compound & symmetry & case & theory & remark & volume [Å³/atom] & expt. \\
\hline
K$_{2}$Li$_{2}$PtO$_{4}$ & No. 12 & +0.5% strain applied along the [001] axis & DFT (r2SCAN) & - & 12 & - \\
NiCu$_{2}$Sn$_{4}$ & No. 12 & - & DFT (LDA) & - & 18 & - \\
indium titanate (In$_{2}$TiO$_{5}$) & No. 63 & - & DFT (r2SCAN) & - & 13 & - \\
CaMgGa$_{3}$ & No. 119 & - & hybrid DFT (HSE06) & - & 21 & - \\
InGa$_{3}$AlN$_{5}$ & No. 160 & +1.6% (0001) biaxial strain & DFT (r2SCAN) & - & 12 & - \\
Tl2Ag2SeTe & P-6m2 & - & DFT-PBEsol & - & 27 & - \\
Ti$_{2}$TaVC$_{2}$ & No. 8 & - & AM05 & - & 13 & - \\
Cs$_{3}$Rb$_{3}$ZnHg$_{2}$Te$_{3}$ & No. 44 & - & DFT (r2SCAN) & - & 43 & - \\
AlSiP & P3m1 & -1.5% uniaxial strain along [0001] & WC & - & 21 & - \\
molybdenum (Mo) & No. 70 & - & SevenNet-l3i5 (machine-learned potential) & - & 16 & Mo (Im-3m): volume = 15.59 Å³/atom (diffraction) \\
CdHg2Zn3S6 & Pmm2 & - & DFT-PBEsol & - & 22 & - \\
YNiLiSi$_{2}$ & No. 119 & - & LAK & - & 16 & - \\
TiTaSi & No. 129 & - & DFT-PBEsol & - & 16 & - \\
NaFeSe3 & R-3 & - & hybrid DFT (HSE06) & - & 24 & - \\
Ag$_{2}$Al$_{2}$TeS$_{3}$ & No. 5 & - & DFT-PBEsol & - & 23 & - \\
Tl$_{3}$RbS$_{2}$ & No. 115 & P = 0.5 GPa & hybrid DFT (HSE06) & - & 34 & - \\
InAlGaAs$_{2}$P & No. 8 & - & DFT-PBEsol & - & 24 & - \\
AgTlSnCl6 & P312 & - & optB88-vdW & - & 30 & - \\
Na$_{2}$Cu$_{2}$ZrSe$_{4}$ & No. 12 & - & hybrid DFT (HSE06) & - & 21 & - \\
TaV2SiC4 & P3m1 & +1% biaxial strain in the (10-10) plane & PET-OMat-S (machine-learned potential) & - & 12 & - \\
CdBiP & C2 & - & DFT (r2SCAN) & - & 28 & - \\
In$_{2}$AlP$_{3}$ & No. 164 & -3% (0001) biaxial strain & vdW-DF3-opt2 & - & 19 & - \\
Ta$_{3}$Rh & No. 225 & - & DFT-PBEsol & - & 16 & - \\
La$_{2}$Tl$_{2}$SSe$_{3}$ & No. 156 & - & DFT (r2SCAN) & - & 32 & - \\
BeHg$_{3}$Se$_{2}$Te$_{2}$ & No. 35 & - & GAM & - & 32 & - \\
CsAgHfF$_{6}$ & No. 149 & - & vdW-DF-cx & - & 22 & - \\
BaO & P63/m & - & DFT (LDA) & - & 30 & - \\
ScAl3GeO8 & Cm & - & DFT-PBEsol & - & 11 & - \\
CdSbO$_{2}$I & No. 11 & - & hybrid DFT (HSE06) & - & 21 & - \\
tetragonal WO3 & P4/ncc & - & AM05 & - & 13 & volume = 13.74 Å³/atom (diffraction) \\
ordered Hg$_{0.2}$Zn$_{0.8}$Te & No. 119 & - & TM & - & 29 & - \\
MnNi$_{5}$P & No. 123 & - & HSE12 & doubtful & 12 & - \\